Computed values

According to PBEsol, NaAuRe2O8 (space group I-4) (at 1.5 GPa) has an a-axis lattice constant of 5.315 Å, a c-axis lattice parameter of 11.23 Å, a mass per unit volume of 7.538 g cm⁻³, an average nearest-neighbor distance of 1.857 Å, a distance from sodium to the closest atom in its first coordination shell of 2.431 Å and a longest Na–neighbour distance in the first coordination sphere of 2.583 Å.
At the r2SCAN level, MoSiC2 (space group P63mc) shows a near-Fermi-level density of states (DOS, window half-width ≈ 0.2 eV) of 0.319 states/eV per atom.
According to HSEsol, K3Cl2I (space group P-6m2) (at 2 GPa) has a computed VBM–CBM gap of 4.51 eV.
At the PBE level, InAlN2 (space group I-42d) shows a cell volume per atom of 13.0 A^3/atom.
At the PET-OMAD-S+D3(BJ) (machine-learned potential) level, rock-salt MgTe (under biaxial strain of +0.5% in the (001) plane) shows a strain-induced change in total energy of 0.485 meV/atom and a direction-averaged in-plane stress σip (positive for tension) of 0.620 GPa.
At the PBE level, GaB4N3Sb2 (space group R3m) shows a computed VBM–CBM gap of 0.00 eV.
At the PBE+D3(BJ) level, Sb2SSeI2 (space group Pmn21) (+5.4% shear strain between [100] and [001]) shows an average nearest-neighbor distance of 2.754 Å, a distance from iodine to the closest atom in its first coordination shell of 3.102 Å and a longest I–neighbour distance in the first coordination sphere of 3.184 Å.
At the r2SCAN level, Pb2ZrSnO6 (space group P4mm) shows a hole effective mass (harmonic mean over directions) of 1.030 m_e.
According to TPSS, BaNi2PAs (space group P4mm) (spins alternating (110) planes) has a largest local spin magnetic moment μ_spin of 0.143 μB.
At the WC level, Nb2WMo (space group Pmm2) shows a cell volume per atom of 16.5 A^3/atom.
According to PBE+U, Sr5Fe2V3O14 (space group P-3m1) has a formation energy from the elements of -2.72 eV per atom.
According to LDA, LiBrF (space group I4/mmm) has a formation energy from the elements of -1.92 eV per atom.
According to r2SCAN, Ga2PCl (space group P-6m2) has a computed VBM–CBM gap of 1.11 eV.
At the PBEsol level, BaMgC2O6 (space group R-3c) shows an electron effective mass m* of 1.12 m_e.
According to PBEsol, SrC2N2Se2 (space group C2/c) (uniaxial [001] strain of -1.2%) has a cell volume per atom of 20.0 A^3/atom.
At the HSE06 level, a two-dimensional crystal of Sn2SSe3 (remark: doubtful) shows an ionization energy of 6.47 eV.
At the r2SCAN level, a two-dimensional crystal of Bi2SeTe2 (uniaxial ΔL/L0 = -2% along the in-plane direction orthogonal to a shortest lattice vector) shows a computed Eg^dir of 1.516 eV.
According to PBEsol, a two-dimensional crystal of Ge2Bi3SbTe8 (under an in-plane biaxial strain of -3%) has an ionization energy of 4.74 eV.
At the vdW-DF level, MgSn2ZnO4 (space group Pm) (remark: doubtful: it includes the strain energy of another functional's geometry) shows a formation energy from the elements of -1.58 eV per atom.
According to PBEsol, MoAs (space group I4_1md) (under biaxial strain of +1% in the (001) plane) has a cell volume per atom of 16.0 A^3/atom.
At the r²SCAN+rVV10 level, VCl2 (space group C2/m) (under biaxial strain of -3% in the (001) plane) shows a largest local spin magnetic moment μ_spin of 2.532 μB.
According to LDA, ScV2N2I (space group P-6m2) has a near-Fermi-level density of states (DOS, window half-width ≈ 0.2 eV) of 0.713 states/eV per atom.
According to PBE, LiAg2Tl (space group I4/mmm) has a near-Fermi-level density of states (DOS, window half-width ≈ 0.2 eV) of 0.317 states/eV per atom.
At the HSE03 level, ZrSe2 (space group I4_1/amd) shows a computed Eg^dir of 0.573 eV. Experimentally, ZrSe2 (P-3m1) has a smallest direct gap of 1.61 eV.
At the HSE06@PBE level, HfZrSnSe6 (space group P3m1) shows a computed Eg^dir of 1.699 eV.
At the PBE level, Pd5Cu2 (space group C2/m) (sheared by +3.6% between the [100] and [010] axes) shows a near-Fermi-level density of states (DOS, window half-width ≈ 0.2 eV) of 1.249 states/eV per atom, a strain-induced change in total energy of 4.544 meV/atom and a τ_shear of 2.806 GPa.
According to PBEsol, Ni2GeSi (space group P2_1/m) has a cell volume per atom of 12.5 A^3/atom.
At the PBE level, GeSbCl (space group P3m1) shows a near-Fermi-level density of states (DOS, window half-width ≈ 0.2 eV) of 0.305 states/eV per atom and an avg. Fermi velocity vF of 4.219 10⁵ m/s.
At the HSE06@PBE level, beta-Si3N4 (space group P6_3/m) (uniaxial [0001] strain of -1.5%) shows a computed Eg^dir of 6.249 eV. As measured, unstrained Si3N4 (cubic spinel, Fd-3m) has a band gap of 4.8 eV (powder, soft X-ray absorption and emission spectroscopy).
According to PET-OMat-S (machine-learned potential), PdIrGeSi (space group Pmn2_1) has a bulk modulus B0 of 168 GPa.
At the PET-OMAD-S (machine-learned potential) level, Sn3GeSi2N8 (space group Imm2) shows a bulk modulus B0 of 209 GPa.
At the RPBE level, In3GaAs4 (space group Pmm2) shows a cell volume per atom of 28.9 A^3/atom.